Calculated properties

crystal & space group & functional & average volume per atom [Å3/atom] & experiment \\
\hline
La$_3$Cu$_2$In$_4$ & C2/m, no. 12 & r²SCAN & 25.9 & - \\
La$_3$CS$_2$ & Fddd, no. 70 & r²SCAN & 24.2 & - \\
RuRhPd & P4/nmm, no. 129 & r²SCAN & 14.0 & - \\
Mg$_5$RhPd$_6$ & Immm, no. 71 & r²SCAN & 15.4 & - \\
C14 PrOs$_2$ & - & r²SCAN & 19.0 & PrOs2 (Fd-3m): volume 18.75 Å³/atom (diffraction) \\
Ni3OF5 & P2/m & r2SCAN+U & 11.0 & - \\
K$_4$Nb$_2$S$_{11}$ & Pca2$_1$, no. 29 & r2SCAN+rVV10 & 25.5 & volume 25.87 Å³/atom (293 K, diffraction) \\
Gd & Cmme, no. 67 & r²SCAN & 34.1 & Gd (P63/mmc): volume 33.10 Å³/atom (diffraction) \\
TaNbIrPd & Pmmm, no. 47 & r²SCAN & 15.9 & - \\
Ho2Au & Pnma & r²SCAN & 25.4 & volume 25.34 Å³/atom (diffraction) \\
Sc4IrAu3 & P4/mmm & r²SCAN & 18.6 & - \\
Ge$_2$P$_2$Se$_6$ & Pc, no. 7 & r2SCAN+rVV10 & 25.5 & - \\
RbNaCuBr4 & P-1 & r2SCAN+rVV10 & 29.7 & - \\
K$_2$EuNb$_2$O$_7$ & I4/mmm, no. 139 & r²SCAN & 14.3 & - \\
Hf$_3$V$_2$Ga$_6$ & Pmmn, no. 59 & r²SCAN & 16.7 & - \\
Ba4Fe2WMoO12 & C2 & r2SCAN+U & 13.6 & - \\
Nb & Fd$\bar{3}$m, no. 227 & r²SCAN & 18.8 & Nb (Im-3m): volume 18.07 Å³/atom (diffraction) \\
TiAsTe$_4$ & C2/m, no. 12 & r2SCAN+rVV10 & 28.1 & - \\
TiCu$_3$Zn$_9$ & C2/m, no. 12 & r²SCAN & 13.7 & - \\
V4Cr2Ga3N3 & C2/c & r²SCAN & 11.7 & - \\
SrPtIn & Pnma, no. 62 & r²SCAN & 24.5 & - \\
Mn$_2$Th$_3$N$_6$ & I4/mmm, no. 139 & r²SCAN & 13.2 & - \\
CaTe$_2$O$_5$ & Pbcn, no. 60 & r²SCAN & 17.5 & CaTe2O5 (P21/c): volume 16.87 Å³/atom (293 K, diffraction) \\
K2CaCd2O4 & C2/m & r²SCAN & 17.6 & - \\